Computed values

At the LDA level, rhombohedral Sc4C3 [No. 166] shows a bulk elastic modulus of 130 GPa. Measurements on Sc4C3 (I-43d) find a bulk modulus of 157 GPa.

At the LDA level, hexagonal B2NAs [No. 187] (at the lattice parameters of B2NP) shows an average DOS within approximately ±0.2 eV of the Fermi level of 0.003 states/eV per atom.

At the PBE+SOC level, Ta2SiGe [Pmmm] shows a computed energy gap of 0.00 eV.

According to PBEsol, monoclinic Co3Cu [No. 12] (remark: doubtful: it includes the strain energy of another functional's geometry) has an E_form of 0.13 eV atom⁻¹.

At the PBEsol level, a free-standing 2D crystal of Sb2S3 (+0.75% equibiaxial in-plane strain) shows a strain energy Es of 0.198 meV per atom and a mean normal membrane stress (tension positive) of 0.261 N/m.

At the HSE06+D3(BJ) level, cubic perovskite CsPbBr3 (1.5 GPa) shows a computed minimum vertical band gap of 1.763 eV.

At the HSE06@PBE level, trigonal PbZnSSe [No. 156] shows a computed energy gap of 1.29 eV.

According to SCAN, monoclinic ordered Sn0.25Ge0.75Te [No. 8] (+2.4% (001) biaxial strain) has an effective mass of electrons of 0.16 m_0.

At the r2SCAN level, B2 RhMg shows a temperature of fusion (T_fus) of 1705 K, a Poisson's ratio from the Hill-averaged bulk and shear moduli of 0.283, a speed of sound (longitudinal, polycrystalline) of 5.510 km s⁻¹, an aggregate shear-wave velocity VS of 3.031 km s⁻¹ and a Debye temperature from elastic wave velocities of 410.3 K.

According to PBE, InGaPAs [R3m] (+2% biaxial strain in the (0001) plane) has a mean atomic volume of 25.9 Å³/atom.

At the PBE+D3(BJ) level, rhombohedral BiAsSeTe2 [No. 160] (remark: without LO-TO splitting) shows a maximum zone-center phonon frequency (no LO-TO splitting) of 191 cm-1.

At the CHGNet 0.3.0 (machine-learned potential) level, spherocobaltite (CoCO3) (uniaxial [0001] strain of +1.5%) shows a strain energy Es of 0.157 meV per atom and an applied uniaxial stress (σ > 0 for tension) of 0.416 GPa.

At the r2SCAN+D3(BJ) level, tetragonal SrBaTi2O6 [No. 123] (+1% (001) biaxial strain) shows an effective mass of electrons of 0.63 m_0.

At the PET-MAD-S 1.6+D3(BJ) (machine-learned potential) level, CdI2-type PtO2 (+1.2% (0001) biaxial strain) shows a lowest optical-branch frequency at the BZ center (negative for an imaginary mode) of 490.8 cm-1.

At the PET-MAD-S 1.6+D3(BJ) (machine-learned potential) level, trigonal Sb2STe2 [No. 156] (-1.2% (0001) biaxial strain) shows a strain energy Es of 1.982 meV per atom and an average in-plane stress (tensile positive) of -0.921 GPa.

According to PBEsol, a free-standing 2D crystal of PtS2 has a computed minimum vertical band gap of 1.837 eV.

At the LDA level, cubic AlB3P4 [No. 215] shows a mean atomic volume of 13.4 Å³/atom.

According to PET-OMAD-S (machine-learned potential), trigonal ordered W0.25Mo0.75N [No. 164] has a mean atomic volume of 9.9 Å³/atom.

At the PBE level, rhombohedral FeNiSi2O6 [No. 148] shows an E_form of -1.64 eV atom⁻¹.

According to PBE, hexagonal LaRu3Si2 [No. 191] (uniaxial [0001] strain of +1.5%) has an average DOS within approximately ±0.2 eV of the Fermi level of 0.917 states/eV per atom, a strain energy Es of 1.620 meV per atom and an applied uniaxial stress (σ > 0 for tension) of 2.242 GPa.

According to AM05, rhombohedral PtCuOSe [No. 160] (-0.5% (10-10) biaxial strain) has a computed energy gap of 0.00 eV.

According to PBEsol, K2TiF6 [P-3m1] has a lowest optical-branch frequency at the BZ center (negative for an imaginary mode) of 38.57 cm-1.

At the PBE level, S [P3121] (remark: doubtful: it relaxed to a cell whose proportions differ from the given one's by over 8%) shows an effective mass of electrons of 1.43 m_0.

At the r2SCAN level, monoclinic SrHf5 [No. 10] (uniaxial [010] strain of +1.5%) shows an a of 6.079 Å, a unit cell dimension b of 3.227 Å, a unit-cell edge length c of 7.807 Å, a density of 10.68 g/cm^3, an avg. NN distance rNN of 3.066 Å and a shortest Sr nearest-neighbour distance of 3.227 Å.

At the r2SCAN level, a free-standing 2D crystal of HSnPO3 (in-plane uniaxial ε = +2.25%, ⊥ shortest lattice translation) shows an EA of 1.77 eV.

At the r2SCAN level, B1 LaN ((001) plane strained biaxially by +3%, remaining dimensions unchanged) shows a strain energy Es of 28.36 meV per atom and an average in-plane stress (tensile positive) of 7.652 GPa.

According to PBEsol, monoclinic SbGaAs2 [No. 6] has an E_form of 0.02 eV atom⁻¹.

According to GW (G0W0 from PBE), trigonal HfZrS3Se [No. 156] (uniaxial [0001] strain of -1%) has a computed minimum vertical band gap of 2.064 eV.

According to PET-OMat-S (machine-learned potential), In2Ga2NAs3 [Pm] has an arithmetic mean of the Voigt and Reuss shear moduli of 31.46 GPa, a Young's modulus E in the Hill approximation of 80.50 GPa, a Poisson's ratio from the Hill-averaged bulk and shear moduli of 0.280, an estimated Vickers hardness (empirical correlation) of 4.750 GPa, a speed of sound (longitudinal, polycrystalline) of 4.317 km s⁻¹ and an aggregate shear-wave velocity VS of 2.388 km s⁻¹.

According to PBEsol, tetragonal FeCu3 [No. 123] (-1.2% (001) biaxial strain) has an average DOS within approximately ±0.4 eV of the Fermi level of 0.988 states/eV per atom, a largest atomic spin magnetic moment of 2.651 Bohr magnetons, a strain energy Es of 1.491 meV per atom and an average in-plane stress (tensile positive) of -2.190 GPa.

At the revPBE level, Ruddlesden-Popper Sr2TiO4 [I4/mmm] shows a computed energy gap of 2.06 eV. In the lab, it shows a band gap of 3.25 eV (powder, photoelectrochemical photocurrent spectrum).

At the PET-MAD-S 1.6 (machine-learned potential) level, orthorhombic SiO2 [No. 46] (uniaxial [100] strain of -0.75%) shows a mean atomic volume of 17.8 Å³/atom. As measured, unstrained SiO2 (P3221) has a volume of 12.56 Å³/atom (diffraction).